Computed values

D022 Ga3Ta, (001)-plane biaxial strain: -1%
functional: PBE
volume: 15.9 A^3/atom
lab value: unstrained Ga3Ta (I4/mmm): volume = 16.05 Å³/atom (diffraction)